Calculated properties

Compound	Symmetry	Case	experimental value	Method	Average volume per atom [Å^3/atom]
FePtNi6	Fm-3m	-3% uniaxial strain along [111]	-	MACE-MPA-0 (machine-learned potential)	11.6
WMn	Cmmm	-	-	vdW-DF-cx	13.4
monoclinic ordered PtGe0.125Si0.875	Pm, No. 6	under biaxial strain of +1.5% in the (100) plane	-	PBEsol	15.3
trigonal GaAl5N6	P3m1, No. 156	-	-	PBEsol	10.6
GeSi9C2	Cm	+3% biaxial strain in the (010) plane	-	PET-OMAD-S (machine-learned potential)	17.1
rhombohedral Li2GeMoO6	R-3, No. 148	P = 4 GPa	-	r2SCAN	9.3
trigonal TiWC	P3m1, No. 156	-	-	MACE-MPA-0 (machine-learned potential)	12.4
zinc monoselenide (ZnSe)	-	-	volume = 22.55 Å³/atom (diffraction)	PBE	23.5
cubic TiTaRu2	Fm-3m, No. 225	-	-	PBEsol	14.8
wurtzite germanium carbide	-	P = 4.5 GPa	-	r²SCAN+D3(BJ)	11.6
trigonal ordered Si0.5Ge0.25Sn0.25	P3m1, No. 156	P = 4 GPa	-	GFN1-xTB (tight binding)	23.7
anti-Ruddlesden–Popper Ca4As2O	-	-	-	PET-OMat-S (machine-learned potential)	23.1